First-principles data

Sc4In3N7 [R3m] / r²SCAN / energy of formation -1.2 eV/atom
ordered In0.25Ga0.75N [#25], at 4 GPa / HSEsol / calculated smallest direct gap 2.103 eV; vs experiment: In0.25Ga0.75N (alloy, wurtzite, P63mc): band gap = 2.71 eV (film, spectroscopic ellipsometry)
CGe2Si5 [#82] / r²SCAN / volume 18 Å³/atom
alpha-GeTe, uniaxial strain ∥ [11-20]: +2% / r²SCAN / energy relative to the unstrained cell 2.229 meV/atom / uniaxial stress, positive in tension 1.346 GPa
S4Se2Sn3 [#12], uniaxial strain ∥ [010]: -3% / r2SCAN+D3(BJ) / energy relative to the unstrained cell 8.540 meV/atom / uniaxial stress, positive in tension -3.863 GPa
BeHgZn2S4 [R3m] / r²SCAN / mean electron mass 0.20 m_e
BrClO2Sr2Zn [#107] / MACE-MPA-0 (machine-learned potential) / lowest optical phonon at the zone centre (negative if imaginary) 69.12 cm⁻¹
CaCdO2 [#166] / LDA / bulk modulus 140 GPa